First-principles data

CrMo in No. 227 | WC | calculated band gap 0.00 eV
CaTaIr in No. 129, on the lattice of CaHfIr | HSE03+SOC | calculated band gap 0.00 eV
ordered Si0.5Sn0.5 in No. 156, +1.2% biaxial strain in the (10-10) plane | HSE06 | calculated band gap 0.00 eV
TiCu2Al in Fm-3m, +1% biaxial strain in the (110) plane | HSE06 | calculated band gap 0.00 eV
ScZn3InO6 in R3m, at 8 GPa | PBEsol+U | calculated band gap 2.08 eV
La2InNiB2N2 in No. 115 | HISS+SOC | calculated band gap 0.00 eV
CsMg4PAs2 in No. 123, at 4.5 GPa | HSE06 | calculated band gap 1.58 eV
TiPdPtGa in No. 216 | HSE12s | calculated band gap 0.00 eV
Ba2IrO4 in No. 139, -0.5% biaxial strain in the (110) plane | SG4 | calculated band gap 0.00 eV; vs measured: Ba2IrO4 (I4/mmm): band gap 0.11 eV (film, 295 K, optical absorption edge)
ZnGaNO in No. 26, on the lattice of ZnAlNO | revPBE0 | calculated band gap 3.68 eV
Ge in No. 63 | r²SCAN+rVV10 (remark: doubtful: the gap is so narrow that the bands may be crossed or inverted) | calculated band gap 0.10 eV
1T-PtS2 in P-3m1, at 3 GPa | QSGW | calculated band gap 0.49 eV; vs measured: PtS2 (P-3m1) at ambient pressure: band gap 0.7 eV (powder, quoted from Hulliger)
WPtHg in No. 129, on the lattice of WPtAg | HISS | calculated band gap 0.00 eV
TiMg in No. 129 | PBEsol | calculated band gap 0.00 eV
Cs2AuAs in Cmcm | HISS+SOC | calculated band gap 1.52 eV
ZrFe4Pd in No. 216 | rev-vdW-DF2 | calculated band gap 0.00 eV